Q: What does LDA give for ordered Si0.5Ge0.25Sn0.25 (Pmm2, #25)?
A: The calculated lowest direct bandgap is 0.366 eV.

Q: What does PBEsol give for Ti2MnIr2PdSn2 (P-4m2, #115)?
A: The formation energy per atom is -0.52 eV atom⁻¹.

Q: What does WC give for USn (R-3m) (+0.8% uniaxial strain along [0001])?
A: The DOS within ~0.2 eV of EF is 2.189 states/eV per atom, the mean carrier speed at the Fermi energy is 2.395 10⁵ m/s, the spin polarization near EF is 54.56 % and the highest spin magnetic moment among all atomic sites is 1.722 Bohr magnetons.

Q: What does r2SCAN+SOC give for HfTiZr4Si4 (P4/m) (+2% biaxial strain in the (001) plane, other dimensions held)?
A: The DOS within ~0.2 eV of EF is 0.834 states/eV per atom, the strain energy is 15.08 meV atom⁻¹ and the average in-plane stress (σxx + σyy)/2 (tensile > 0) is 6.404 GPa.

Q: What does MACE-MPA-0+D3(BJ) (machine-learned potential) give for 4H-SnS2 (P = 2 GPa)?
A: The volume is 21.3 A^3/atom.

Task: estimate the PBEsol result for Ca2RuO4 (Cmce, #64) (P = 8 GPa).
Answer: DOS within ~0.4 eV of EF 0.406 states/eV per atom, spin polarization near EF -6.25 % and highest spin magnetic moment among all atomic sites 0.691 Bohr magnetons
Experimentally, Ca2RuO4 (Pbca) has an ordered moment of 1.3 μB (for Ru, by neutron diffraction, on a powder).

Task: estimate the HSE06 result for BiSF (P4/nmm, #129) (cell parameters taken from YSF).
Answer: calculated band gap 2.14 eV

Q: What does PBEsol give for Mn6IrCo (P4/mmm, #123)?
A: The DOS within ~0.2 eV of EF is 1.355 states/eV per atom.

Q: What does PET-OMat-S (machine-learned potential) give for ordered HgSn0.5Si0.5As2 (I-42m, #121) (remark: without LO-TO splitting)?
A: The highest optical phonon frequency at Γ is 349 cm⁻¹.

Q: What does r2SCAN+D4 give for C10H9BrN2O (P-1) (remark: doubtful: it includes the strain energy of another functional's geometry)?
A: The formation energy per atom is -0.13 eV atom⁻¹.

Q: What does SevenNet-0 (machine-learned potential) give for TlCoCrO6 (P312)?
A: The VRH shear modulus G is 18.81 GPa, the E_VRH is 53.10 GPa, the C11 is 151.8 GPa, the C12 is 117.4 GPa, the C13 is 65.03 GPa and the C33 is 123.9 GPa.

Q: What does rVV10 give for C4Cl6 (C2/m, #12) (P = 3 GPa) (remark: doubtful: two programs disagree under rVV10)?
A: The average electron effective mass is 1.39 m₀.

Task: estimate the r2SCAN result for MgLa2CoC (P4/mmm, #123).
Answer: DOS within ~0.2 eV of EF 0.675 states/eV per atom

Task: estimate the MACE-MPA-0 (machine-learned potential) result for Pd2Cu7Sn3 (Imm2, #44).
Answer: formation energy per atom -0.13 eV atom⁻¹

Task: estimate the rigid-ion Morse (force field) result for Mg7NiO8 (P4/mmm, #123).
Answer: C44 106.6 GPa, Poisson's ratio (Voigt–Reuss–Hill average) 0.250, longitudinal sound velocity vl (polycrystalline) 8.910 km s⁻¹, polycrystalline transverse sound velocity 5.142 km s⁻¹ and Debye temperature derived from elastic moduli 803.0 K

Task: estimate the LDA+U result for La2CCl2 (P-3m1, #164) (remark: without LO-TO splitting).
Answer: highest optical phonon frequency at Γ 441 cm⁻¹

Q: What does PBEsol give for Pb2BiNbO6 (C2/m, #12)?
A: The average electron effective mass is 0.44 m₀.

Task: estimate the HSE06 result for ordered Mg0.25Hg0.75Te (R3m, #160).
Answer: calculated lowest direct bandgap 0.414 eV

Q: What does r2SCAN give for LiCrO2 (C2/m, #12) (remark: doubtful: it includes the strain energy of another functional's geometry)?
A: The formation energy per atom is -2.45 eV atom⁻¹.

Task: estimate the r2SCAN result for cubic perovskite AgZnF3.
Answer: formation energy per atom -2.00 eV atom⁻¹

Q: What does r2SCAN give for a 2D form of ordered Hf0.5Zr0.5STe (remark: doubtful)?
A: The workfunction is 5.06 eV.

Task: estimate the r2SCAN result for RuCoSi4 (R-3m, #166) (P = 15 GPa).
Answer: DOS within ~0.4 eV of EF 0.337 states/eV per atom

Task: estimate the MS-B86bl result for Sc4Bi3Se (Cmmm) (Cmmm order).
Answer: DOS within ~0.4 eV of EF 0.383 states/eV per atom

Task: estimate the r2SCAN+rVV10 result for GeAs2Te4 (R-3m, #166) (+1% biaxial strain parallel to (0001)).
Answer: cell length a 4.130 Å, cell length c 39.85 Å, volumetric mass density 6.202 g cm⁻³, mean nearest-neighbor separation 2.887 Å, minimum distance from Te to its nearest neighbors 2.843 Å and longest center-to-vertex distance in the Te coordination polyhedron 3.011 Å
Measurements on unstrained GeAs2Te4 (trigonal, R-3m) find a = 4.083, c = 40.38 Å and a density of 6.26 g/cm³ (X-ray density).